crystal; space group; case; method; remark; result; experimental value
Ca7CuPt2O12; C2; In substituting for Pt, 1 in 4; HSE; doubtful; calculated widest gap near the Fermi level 1.774 eV; -
Lu3Au3Sb4; No. 220; Lu-site Hf, substitution level 1/12; r2SCAN+SOC; -; "calculated widest gap near the Fermi level 0.643 eV; calculated gap between filled and empty levels 0.000 eV"; -
Al2MnWO8; No. 65; Al-site Cd, substitution level 1/4; r²SCAN; -; "calculated widest gap near the Fermi level 0.763 eV; calculated gap between filled and empty levels 0.000 eV"; -
Li5AuO4; No. 12; -; HSE; -; "calculated widest gap near the Fermi level 3.900 eV; calculated gap between filled and empty levels 3.900 eV"; -
ordered MoS0.5Se1.5; No. 25; -; HLE17; -; "calculated widest gap near the Fermi level 0.786 eV; calculated gap between filled and empty levels 0.786 eV"; -
Ga5AlAs4Sb2; No. 156; Ga-site Zn (site 1 of 5), substitution level 1/20; HSE; -; "calculated widest gap near the Fermi level 0.530 eV; calculated gap between filled and empty levels 0.000 eV"; -
AgCu2PS4; Pmn21; Au substituting for Ag, 1 in 4; DD-PBE0+SOC; -; "calculated widest gap near the Fermi level 1.940 eV; calculated gap between filled and empty levels 1.940 eV"; -
Pb3CdSSe3; P1; neutral Se-on-S antisite, 32-atom cell; DD-RSH-CAM; -; "calculated widest gap near the Fermi level 1.201 eV; calculated gap between filled and empty levels 1.201 eV"; -
ordered AlP0.25As0.5Sb0.25; No. 38; As-site N, substitution level 1/12; r2SCANh; -; "calculated widest gap near the Fermi level 1.096 eV; calculated gap between filled and empty levels 1.096 eV"; -
Pb2Ti4O9F2; No. 12; neutral missing Pb atom, 34-site supercell; HSE; doubtful; calculated widest gap near the Fermi level 2.237 eV; undoped Pb2Ti4O9F2 (C2/m): band gap 3.0 eV (powder, UV-visible diffuse reflectance)
ZrRuI6; No. 157; Zr-site Ti, substitution level 1/6; HSE06+D3(BJ); -; "calculated widest gap near the Fermi level 1.962 eV; calculated gap between filled and empty levels 1.962 eV"; -
Be2STe; I-42d; N substituting for S, 1 in 8; HSE; -; "calculated widest gap near the Fermi level 2.705 eV; calculated gap between filled and empty levels 0.000 eV"; -
CaMoSiO5; No. 15; Si-site In, substitution level 1/4; Hartree-Fock; doubtful; "calculated widest gap near the Fermi level 9.806 eV; calculated gap between filled and empty levels 9.806 eV"; -
In2Ga4AsSb5; No. 156; Sb-site Se (site 3 of 5), substitution level 1/15; HSE; -; "calculated widest gap near the Fermi level 0.296 eV; calculated gap between filled and empty levels 0.000 eV"; -
TiSnS4; P-3m1; -; LDA; -; "calculated widest gap near the Fermi level 0.254 eV; calculated gap between filled and empty levels 0.254 eV"; -
CdZn5Te6; No. 146; neutral missing Te atom (site 1 of 4), 24-site supercell; DD-PBE0; -; "calculated widest gap near the Fermi level 2.018 eV; calculated gap between filled and empty levels 2.018 eV"; -
BaNiO3; P63mc; Zr substituting for Ba, 1 in 6; GGA-PBEsol; -; "calculated widest gap near the Fermi level 0.436 eV; calculated gap between filled and empty levels 0.053 eV"; -
In2AlPAs2; No. 156; -; r²SCAN; -; "calculated widest gap near the Fermi level 0.874 eV; calculated gap between filled and empty levels 0.874 eV"; -
ordered Hg0.5Zn0.5S; No. 160; neutral antisite Hg on the Zn sublattice, 28-site supercell; GGA-PBEsol; -; "calculated widest gap near the Fermi level 0.271 eV; calculated gap between filled and empty levels 0.271 eV"; -
LiSnBr3; No. 161; Sn-site Ge, substitution level 1/8; DD-PBE0; -; "calculated widest gap near the Fermi level 4.593 eV; calculated gap between filled and empty levels 4.593 eV"; -
Na5PuO6; No. 12; -; HSE; -; "calculated widest gap near the Fermi level 3.445 eV; calculated gap between filled and empty levels 3.445 eV; largest spin moment on one atom 1.312 μB"; -
FrLiPo; No. 129; neutral H interstitial, 24-site supercell; RS-DDH; -; "calculated widest gap near the Fermi level 1.474 eV; calculated gap between filled and empty levels 0.222 eV; net spin moment of the cell 1 μB; largest spin moment on one atom 0.552 μB"; -
AgAlSiS4; No. 82; Al-site Ga, substitution level 1/5; HSE; -; "calculated widest gap near the Fermi level 3.907 eV; calculated gap between filled and empty levels 3.907 eV"; -
Sc2In2GaN5; R-3m; -; MN12-SX; -; "calculated widest gap near the Fermi level 2.390 eV; calculated gap between filled and empty levels 2.390 eV"; -
Sn3PO4F3; No. 1; -; HSE; -; "calculated widest gap near the Fermi level 4.923 eV; calculated gap between filled and empty levels 4.923 eV"; Sn3PO4F3 (R3): band gap 4.31 eV (powder, 295 K, diffuse reflectance)
Ba3NiO4; No. 167; Ba-site K, substitution level 1/12; LDA+U; -; "calculated widest gap near the Fermi level 1.215 eV; calculated gap between filled and empty levels 0.000 eV"; -
Zn3Sn2O7; Cmc21; neutral Sn vacancy, 48-atom cell; N12; -; "calculated widest gap near the Fermi level 0.946 eV; calculated gap between filled and empty levels 0.194 eV"; -
ordered GaP0.25As0.5Sb0.25; No. 115; -; HSE; -; "calculated widest gap near the Fermi level 1.161 eV; calculated gap between filled and empty levels 1.161 eV"; -
Cd3Zn4S4Se3; R3m; neutral Zn-on-Cd antisite (site 2 of 3), 42-atom cell; revM11; -; "calculated widest gap near the Fermi level 6.764 eV; calculated gap between filled and empty levels 6.764 eV"; -
ordered Hg0.75Zn0.25S0.5Se0.5; No. 25; -; r2SCANh+SOC; -; "calculated widest gap near the Fermi level 0.474 eV; calculated gap between filled and empty levels 0.474 eV"; -
Sr2GeTe4; Ama2; neutral Te vacancy (site 2 of 3), 28-atom cell; mTASK; -; "calculated widest gap near the Fermi level 1.263 eV; calculated gap between filled and empty levels 1.263 eV"; -
In3Ga2Al3As8; Cm; neutral Al vacancy (site 3 of 3), 48-atom cell; SCAN+rVV10; -; "calculated widest gap near the Fermi level 0.285 eV; calculated gap between filled and empty levels 0.000 eV"; -